At the GGA-PBE level, a (100) slab of BiCuSeO (P4/nmm, tetragonal) (7.9 Å thick layer) shows an ionization potential of 4.26 eV. According to GGA-PBE, Li$_{3}$Ag (Fm$\bar{3}$m, cubic) has an incompressibility of 32 GPa. According to DFT-LDA, a (11$\bar{2}$0) slab of Ga$_{2}$GeTe (R3m, rhombohedral) (6.2 Å thick layer) has an E$_{vac}$ − E$_{F}$ of 4.93 eV. At the DFT-LDA level, Mo$_{2}$Se$_{3}$Te (P3m1, trigonal) shows a calculated widest band gap in the vicinity of the Fermi level of 0.319 eV and a calculated electronic gap between occupied and empty levels of 0.319 eV. When Mo2Se3Te (alloy, P63/mmc) is measured, the optical gap is 1.42 eV (1 layer, photoluminescence peak).